SrCuAs [P4/nmm] / DFT-PBEsol / density: 5.884 g/cm³ / mean distance to the nearest neighbour: 2.733 Å / lattice constant a: 4.291 Å / lattice constant c: 6.932 Å / mean distance from the As site to its 4 nearest neighbours: 2.570 Å
Cs2TiF2Br4 [C2/m] / HSEsol / onset of strong absorption (10 per μm): 3.104 eV / reflectance at 589 nm: 9.203 % / refractive index at 589 nm: 1.871 / extinction coefficient at 589 nm: 0.000 / refractive index at 193 nm: 1.446 / extinction coefficient at 193 nm: 0.186
Tl2ZnF4 [I4/mmm], biaxial ε∥ = +1%, (001) plane / TASK / calculated smallest direct gap: 5.509 eV
V3B4 [Immm] / r²SCAN+rVV10 / density of states within about 0.2 eV of the Fermi level: 0.386 states/eV per atom
In2ScAlO6 [C2/m] / WC / mean electron effective mass: 0.30 m_e
V3CP [Cmcm], biaxial ε∥ = -1%, (001) plane / DFT-PBEsol / density of states within about 0.2 eV of the Fermi level: 0.730 states/eV per atom / energy relative to the unstrained cell: 2.627 meV/atom / mean in-plane stress, positive in tension: -3.735 GPa
Y2Mn3NiSi4 [P-4m2] / PBEsol+SOC / density of states within about 0.2 eV of the Fermi level: 0.584 states/eV per atom / largest spin moment on one atom: 2.044 μB / largest orbital moment on one atom, in size: 0.029 μB
Cs2BaPb2Te4 [C2/m], +2.4% shear strain between [001] and [010] / DFT-r2SCAN / mean electron effective mass: 0.30 m_e
alpha-CO [P2_13], ε_[001] = -2.4%, uniaxial / HSE06+D3 (remark: doubtful: two programs disagree under rev-vdW-DF2) / volume: 22.2 Å³/atom
Co5Ni3Fe2 [Amm2], with the lattice vectors of Co5Ni3Pt2 / DFT-r2SCAN / density of states within about 0.2 eV of the Fermi level: 0.902 states/eV per atom / spin polarisation near the Fermi level: -71.14 % / largest spin moment on one atom: 2.967 μB
PbFCl, two-dimensional structure / DFT-HSE06 / calculated band gap: 4.58 eV
Zn4SiGe3O12 [Cm], +1% biaxial strain in the (010) plane / DFT-r2SCAN / volume: 13.2 Å³/atom
Ba3ZnAs2O [P4/mmm], at 2 GPa / DFT-r2SCAN / change in volume: -5.187 %
thiourea (CH4N2S) [Pnma], +1.2% uniaxial strain along [001] / HSE06+D3 (remark: doubtful: the cell may not be fully relaxed) / lattice constant c: 5.548 Å / mean transverse strain: -0.103 %; vs experimental value: CH4N2S (Pnma): a = 7.657, b = 8.588, c = 5.485 Å (diffraction, on the paper's own axes)
Pd2AuBi4 [R-3m] / DFT-PBEsol / volume: 24.4 Å³/atom
Pr5P4S [Immm] / PBEsol+U+SOC / density of states within about 0.2 eV of the Fermi level: 0.206 states/eV per atom / largest spin moment on one atom: 1.881 μB / largest orbital moment on one atom, in size: 1.498 μB